DFT results

* MnSb$_4$Se$_7$ (space group C2/m, #12): r²SCAN+rVV10 heat of formation -0.38 eV/atom
* MgZr2In7 (space group P4/m): DFT-r2SCAN modulus of rigidity 21 GPa, elastic modulus (E) 57 GPa
* BCuS$_2$ (space group Pmc2$_1$, #26): DFT-HSE06 calculated E$_g$ 2.29 eV [lab value: BCuS2 (I-42d): optical gap 3.61 eV (at an unstated temperature, by diffuse reflectance, on a powder)]
* Br$_3$CdCs$_2$I (space group P4/nmm, #129): r²SCAN+rVV10 V/N 39.6 A^3/atom